Computed values

DFT (LDA) gives a neutral K vacancy in KNi2Se2 in I4/mmm (25-atom cell) (remark: doubtful: the average over energy may be far from the value at the Fermi level itself, and can even change the other way) an electronic DOS in a window of about ±0.4 eV centered on the Fermi energy of 1.126 states/eV per atom.
hybrid DFT (HSE06) gives the (001) facet of rutile-type ZrO2 (9.7 Å thick) a calculated E_g^dir of 5.421 eV. Experiment gives bulk ZrO2 (monoclinic, P21/c) a smallest direct gap of 5.3 eV (electron energy loss spectroscopy).
DFT (r2SCAN) gives the (0001) facet of A-type Sc2O3 (5.5 Å thick) a surface formation energy of 0.65 J m-2.
DFT-PBE predicts that Sn2GeSiO8 in Cmmm, No. 65 has an a of 6.427 angstrom, a cell parameter along the b axis of 6.566 angstrom and a c lattice constant of 6.070 angstrom.
DFT-PBE gives the (100) facet of orthorhombic PtSi (8.4 Å thick) a vacuum work function of 5.01 eV. Experimentally, PtSi (Pnma) has a work function of 4.97 eV.
PBE+D3(BJ) predicts that HfTe2 in P-3m1 has an electronic DOS in a window of about ±0.2 eV centered on the Fermi energy of 0.301 states/eV per atom and a ⟨v_F⟩ of 5.115 10⁵ m/s.
PBE+D3(BJ) predicts that a neutral Mo-on-W antisite in WMoS4 in P-6m2 (24-atom cell) has an average displacement of first-nearest-neighbor atoms away from the defect site of -0.002 angstrom and a largest displacement magnitude among host-lattice atoms of 0.005 angstrom.
HSEsol gives a 2D slab of SnZrHfSe2S4 (remark: doubtful) an electron affinity χ of 5.25 eV.
DFT-PBE predicts that BiRh2Zr2Sb in R3m, No. 160 has a bulk modulus B of 130 GPa.
DFT-PBEsol gives the (11-20) facet of AlB2-type YB2 (8.2 Å thick) an electronic DOS in a window of about ±0.2 eV centered on the Fermi energy of 0.364 states/eV per atom.
revPBE predicts that Al2In2P2SbAs in Pm, No. 6 has a calculated E_g of 0.40 eV.
HSEsol gives zircon-type VDyO4 a magnetic moment per atom of 0.83 μB/atom.
PW91 gives the (001) surface of NiH in Fm-3m (9.3 Å film) (remark: doubtful) an electronic DOS in a window of about ±0.2 eV centered on the Fermi energy of 0.538 states/eV per atom.
revPBE gives the (11-20) facet of GeSi3C3Sn in P3m1, No. 156 (8.3 Å thick) (remark: doubtful: it includes the strain energy of another functional's geometry) a surface formation energy of 0.60 J m-2.
GLLB-SC predicts that Cd3Zn2SSe2Te2 in Cm, No. 8 has an electron band mass of 0.10 m₀.
DFT-PBE predicts that Zn2Mg3HgS4Se2 in Cm, No. 8 has a mean atomic volume of 23.8 Å³ per atom.
DFT-PBEsol predicts that the neutral point defect V_{Si} (next to 1 Mo, 5 Si and 4 W) in MoW2Si6 in C222, No. 21 (36-atom supercell, elemental reference states) has a defect formation enthalpy ΔH_f of 1.37 eV.
HSE06@PBE predicts that WSSe in Cm has a calculated E_g^dir of 1.961 eV. In experiments on WSSe (alloy, P63/mmc), the optical gap is 1.77 eV (1 layer, micro-photoluminescence peak).
PET-OMat-S (machine-learned potential) predicts that the point defect Cr_{Mo} in VMoSe4 in P-6m2, No. 187 (1/4 substitution) (remark: doubtful: it includes the strain energy of another functional's geometry) has a substitutional energy of 0.70 eV.
DFT-PBEsol gives the (10-10) facet of Ni2Co3Ir in P-3m1, No. 164 (6.6 Å thick) a surface formation energy of 2.69 J m-2.
DFT-PBE gives the (001) facet of Ti4HfN5 in Immm, No. 71 (15.3 Å thick) an electronic DOS in a window of about ±0.2 eV centered on the Fermi energy of 0.472 states/eV per atom.
DFT-PBE gives the (010) facet of Sn2CuAu in Imm2, No. 44 (5.3 Å thick) a surface formation energy of 0.85 J m-2.
DFT (r2SCAN) gives the neutral point defect V_{Ag} (next to 12 Ag) in InAg3 in P-3m1, No. 164 (36-atom supercell) (remark: doubtful) an electronic DOS in a window of about ±0.4 eV centered on the Fermi energy of 0.278 states/eV per atom.
DFT-PBEsol gives Mg4K4SbAs3 in I4mm, No. 107 a mean atomic volume of 27.7 Å³ per atom.